{"compound": "BaEu₆H₂Si₃B₆O₂₆", "space_group": "P6mm, no. 183", "method": "DFT-r2SCAN", "volume [Å³ per atom]": 10.9, "experiment": "volume 10.87 Å³/atom (293 K, diffraction)"}
{"compound": "Mg₂Si", "space_group": "P6̄2m, no. 189", "method": "DFT-r2SCAN", "volume [Å³ per atom]": 19.5, "experiment": "Mg2Si (Fm-3m): volume 21.22 Å³/atom (diffraction)"}
{"compound": "PrYCu₂O₂S₂", "space_group": "P4mm, no. 99", "method": "DFT-r2SCAN", "volume [Å³ per atom]": 15.9}
{"compound": "Y2CoNiZn", "space_group": "Imm2", "method": "DFT-r2SCAN", "volume [Å³ per atom]": 18.4}
{"compound": "TlAcBi2O6", "space_group": "R3", "method": "DFT-r2SCAN", "volume [Å³ per atom]": 16.8}
{"compound": "CeSi₅", "space_group": "Immm, no. 71", "method": "DFT-r2SCAN", "volume [Å³ per atom]": 17.5}
{"compound": "Ba₄Fe₂WMoO₁₂", "space_group": "C2, no. 5", "method": "r²SCAN+U", "volume [Å³ per atom]": 13.6}
{"compound": "C₁₄H₉Cu₂N₅S₂", "space_group": "P2₁, no. 4", "method": "r²SCAN+rVV10", "volume [Å³ per atom]": 10.8}